SnMgO$_{2}$ (P4mm, #99) was studied in DFT-LDA, where its calculated band gap equals 1.6 eV. Within GGA-PBE, ordered Sn$_{0.5}$Si$_{0.5}$O$_{2}$ (Cmmm, #65) (-1.5% biaxial strain in the (100) plane) (remark: without LO-TO splitting) is found to have a maximum zone-center phonon frequency (no LO-TO splitting) of 824 cm^-1. Within r²SCAN, tsumgallite (HGaO$_{2}$) (remark: doubtful) is found to have a reciprocal of the direction-averaged inverse hole effective mass of 2.707 m0. Within SevenNet-l3i5 (machine-learned potential), YScAlN$_{3}$ (P2$_{1}$, #4) is found to have a V/N of 14 Å³/atom. Within GGA-PBE, cubic perovskite lanthanum gallium oxide is found to have a V/N of 12 Å³/atom. When LaGaO3 (Pnma) is measured, the volume is 11.74 Å³/atom (diffraction). SrFe$_{2}$PbO$_{6}$ (P4/mmm, #123) was studied in GGA-PBE, where its magnetic moment equals 0.7 μB per atom. Co$_{2}$Ga$_{2}$SiO$_{8}$ (C2/m, #12) was studied in r²SCAN, where its maximum site-projected spin moment equals 0.000 μB. Within GGA-PBE, bismuth antimonide (R3m, #160) is found to have a K$_{0}$ of 32 GPa.